DFT results

When unstrained SnO (P4/nmm) is measured, the smallest direct gap is 2.27 eV. α-stannous oxide ((001) plane strained biaxially by +1.6%) was studied in PBE+D2, where its calculated minimum direct energy gap equals 1.831 eV.

Within DFT-HSE06, tetragonal CdMg$_{3}$S$_{4}$ (cadmium magnesium sulfide) in P4mm, No. 99 is found to have a calculated minimum direct energy gap of 1.502 eV.

Within B3LYP, trigonal Hg$_{2}$CdSeTe$_{2}$ in P3m1, No. 156 is found to have a calculated minimum direct energy gap of 0.514 eV.

tetragonal TlScF$_{4}$ (thallium scandium fluoride) in P4/mmm, No. 123 (uniaxially strained by +3% along [001]) was studied in GW (G0W0@LDA), where its calculated minimum direct energy gap equals 7.341 eV.

orthorhombic Mg$_{7}$ZnO$_{8}$ (magnesium zinc oxide) in Cmmm, No. 65 (uniaxially strained by -0.75% along [100]) was studied in DFT-PBE, where its calculated minimum direct energy gap equals 4.415 eV.

When In0.5Ga1.5O3 (alloy, monoclinic beta-Ga2O3 type (dominant), C2/m) is measured, the band gap is 4.55 eV (film). Within HSE06@PBE, monoclinic InGa$_{3}$O$_{6}$ (indium gallium oxide) in Cm, No. 8 (uniaxially strained by +2.4% along [001]) is found to have a calculated minimum direct energy gap of 3.275 eV.

Within HSEsol, trigonal hafnium orthosilicate in P-3m1, No. 164 is found to have a calculated minimum direct energy gap of 5.393 eV.

tetragonal CaSrTi$_{2}$O$_{6}$ (calcium strontium titanium oxide) in P4/mmm, No. 123 was studied in RPBE, where its calculated minimum direct energy gap equals 2.214 eV.

Within DFT-PBE, Ag3IBr2 in P-3m1 is found to have a calculated minimum direct energy gap of 0.790 eV.

Within PBE0, orthorhombic silicon(IV) selenide in Ibam, No. 72 is found to have a calculated minimum direct energy gap of 3.278 eV.

trigonal InGa$_{3}$Al$_{2}$As$_{6}$ (indium gallium aluminum arsenide) in P3m1, No. 156 was studied in DFT (LDA), where its calculated minimum direct energy gap equals 0.216 eV.

In the lab, Pb2ScNbO6 (alloy, Pm-3m) shows a band gap of 3.2 eV (optical absorption edge). Within B3LYP, tetragonal PSN in P4/mmm, No. 123 is found to have a calculated minimum direct energy gap of 2.879 eV.

Cd2TeSe in P-4m2 (-4.5% biaxial strain in the (001) plane, other dimensions held) was studied in DFT-PBE, where its calculated minimum direct energy gap equals 0.535 eV.

cubic calcium zirconium oxide in Pm-3m, No. 221 (external pressure of 3 GPa) was studied in GW (G0W0@PBE), where its calculated minimum direct energy gap equals 5.461 eV.

tetragonal Y$_{2}$Sc$_{5}$GaN$_{8}$ (yttrium scandium gallium nitride) in P4/mmm, No. 123 ((001) plane strained biaxially by -1%) was studied in DFT-HSE06, where its calculated minimum direct energy gap equals 1.114 eV.

tetragonal lead(IV) fluoride in I4/mmm, No. 139 was studied in GW (G0W0@PBE), where its calculated minimum direct energy gap equals 3.883 eV.

Within RPBE, In2AlGaO6 in R3 (at 9 GPa) is found to have a calculated minimum direct energy gap of 2.604 eV.

Within WC, Ti2N2O in Cmc21 is found to have a calculated minimum direct energy gap of 2.154 eV.

Within SCAN, hexagonal WMoTe$_{4}$ (tungsten molybdenum telluride) in P-6m2, No. 187 ((0001) plane strained biaxially by +3%) is found to have a calculated minimum direct energy gap of 0.775 eV.

trigonal CdMgTe$_{2}$ (cadmium magnesium telluride) in P3m1, No. 156 ((0001) plane strained biaxially by -1.6%) was studied in HSE06@PBE, where its calculated minimum direct energy gap equals 2.140 eV.

SnSi5C6 in R3 (+1.6% biaxial strain in the (0001) plane) was studied in GFN1-xTB (tight binding), where its calculated minimum direct energy gap equals 3.167 eV.

Within HSE06@PBE, PbSrZrSnO6 in P4/mmm (on the lattice of BaSrZrSnO6) is found to have a calculated minimum direct energy gap of 3.839 eV.

orthorhombic Sn$_{2}$SSe in Pmn2$_{1}$, No. 31 ((010) plane strained biaxially by +3%) was studied in LAK, where its calculated minimum direct energy gap equals 1.509 eV.

barium strontium hafnium oxide (BaSrHf2O6) in Imm2, orthorhombic was studied in HSE06@PBE, where its calculated minimum direct energy gap equals 5.679 eV.